Calculated properties

[HSE06] RbSbF3Br (010) surface (P-1), 13.6 Å film: calculated band gap = 4.91 eV
[r2SCAN] ordered InP0.5As0.5 (11-20) surface (P-6m2), 7.7 Å film: calculated band gap = 0.00 eV
[HSE06] Cu2V2O7 (Fdd2), (010) surface, 10.2 Å film (remark: not the ground state): calculated band gap = 2.65 eV [observed: bulk Cu2V2O7 (Fdd2): band gap = 2.13 eV (powder, diffuse reflectance)]
[HSE06] Al5Cu2Ni2Ru (110) surface (P4/mmm), 8.4 Å film: calculated band gap = 0.00 eV
[HSE06] Hg3Cd3S4Se2 (P1): calculated band gap = 0.92 eV
[r2SCAN] TaSc8 (001) surface (I4/mmm), 9.0 Å film: calculated band gap = 0.00 eV
[HISS] Fe8Co2Si (C2/m), (100) surface, 20.6 Å film: calculated band gap = 0.00 eV
[v2-sregTM] V2Ti2CN3 (11-20) surface (R-3m), 7.4 Å film: calculated band gap = 0.00 eV
[HSE12] titanium orthosilicate (TiSiO4) (P-42_1m): calculated band gap = 3.94 eV
[HSE06+D3] Cu2TeBr6 (R-3): calculated band gap = 2.48 eV
[HSE06] Ir3VTi4 (100) surface (I4/mmm), 4.3 Å film: calculated band gap = 0.00 eV
[HSE06] Y6MnAs2 (P-62m), (10-10) surface, 13.5 Å film: calculated band gap = 0.00 eV